At the HSE06 level, InAl4SbAs4 (R3m) (+1% biaxial strain in the (11-20) plane, other dimensions held) (remark: without LO-TO splitting) shows a highest zone-center phonon frequency of 373 cm-1.
At the PBEsol level, MgHfAu2Si2 (P-6m2) (remark: without LO-TO splitting) shows a highest zone-center phonon frequency of 336 cm-1.
According to PBEsol, Fe5Ir (C2/m) (remark: without LO-TO splitting) has a highest zone-center phonon frequency of 324 cm-1.
According to HSE06, AlSb (F-43m) (+2% uniaxial strain along [110]) (remark: without LO-TO splitting) has a highest zone-center phonon frequency of 320 cm-1. In the lab, unstrained AlSb (F-43m) shows a highest zone-centre phonon of 319 cm⁻¹ (infrared reststrahlen reflectivity).
According to r²SCAN, Ga4P2AsSb (P-4m2) (remark: without LO-TO splitting) has a highest zone-center phonon frequency of 359 cm-1.
According to r2SCAN+D3(BJ), Ba3SiSe5 (I4/mcm) (remark: without LO-TO splitting) has a highest zone-center phonon frequency of 444 cm-1.
At the PET-MAD-S 1.6 (machine-learned potential) level, B5N2As3 (Imm2) (remark: without LO-TO splitting) shows a highest zone-center phonon frequency of 950 cm-1.
According to PBEsol, BaMgAg2Au (Imm2) (remark: without LO-TO splitting) has a highest zone-center phonon frequency of 206 cm-1.
At the HSE06+D3 level, NiO2 (P63mc) (remark: without LO-TO splitting) shows a highest zone-center phonon frequency of 720 cm-1.
According to PET-OMat-S (machine-learned potential), Ta2VC3 (P4/nmm) (remark: without LO-TO splitting) has a highest zone-center phonon frequency of 718 cm-1.
According to SevenNet-l3i5 (machine-learned potential), Ca2N2S (C2/c) (remark: without LO-TO splitting) has a highest zone-center phonon frequency of 1673 cm-1.
According to PBEsol, ordered In0.625Al0.375P (Cm) (remark: without LO-TO splitting) has a highest zone-center phonon frequency of 429 cm-1.
At the PBEsol+D3 level, Cs2SbO3F (I4mm) (remark: without LO-TO splitting) shows a highest zone-center phonon frequency of 666 cm-1.
At the PBEsol level, A15 Ti3Ir (Pm-3n) (+2.4% biaxial strain in the (001) plane) (remark: without LO-TO splitting) shows a highest zone-center phonon frequency of 334 cm-1.
At the r²SCAN level, Cs2BaCl2Br2 (I4/mmm) (on the lattice of Cs2PbCl2Br2) (remark: without LO-TO splitting) shows a highest zone-center phonon frequency of 305 cm-1.
At the HSE06+D3(BJ) level, InGaI6 (C2) (remark: without LO-TO splitting) shows a highest zone-center phonon frequency of 184 cm-1.
According to r²SCAN, Cs4TlBr5 (I4) (+0.5% biaxial strain in the (001) plane) (remark: without LO-TO splitting) has a highest zone-center phonon frequency of 84 cm-1.
At the rigid-ion Morse (force field) level, NiZrO3 (R-3) (+1.5% biaxial strain in the (10-10) plane, other dimensions held) (remark: without LO-TO splitting) shows a highest zone-center phonon frequency of 762 cm-1.
At the PBEsol level, Au2HgSnSeTe3 (Cm) (remark: without LO-TO splitting) shows a highest zone-center phonon frequency of 187 cm-1.
At the PBEsol level, Pb2H2O2ClBr (P3m1) (remark: without LO-TO splitting) shows a highest zone-center phonon frequency of 3579 cm-1.
According to PET-OMat-S (machine-learned potential), Cd2HgS2Te (P3m1) (remark: without LO-TO splitting) has a highest zone-center phonon frequency of 272 cm-1.
At the HSE06 level, BaPdAgSnGe (Imm2) (remark: without LO-TO splitting) shows a highest zone-center phonon frequency of 183 cm-1.
According to PET-MAD-S 1.6 (machine-learned potential), ZrGa2Ge (P4/mmm) (remark: doubtful: it relaxed to a cell whose proportions differ from the given one's by over 8%; without LO-TO splitting) has a highest zone-center phonon frequency of 223 cm-1.
According to PET-OMAD-S (machine-learned potential), SrCaAgAs (F-43m) (remark: without LO-TO splitting) has a highest zone-center phonon frequency of 159 cm-1.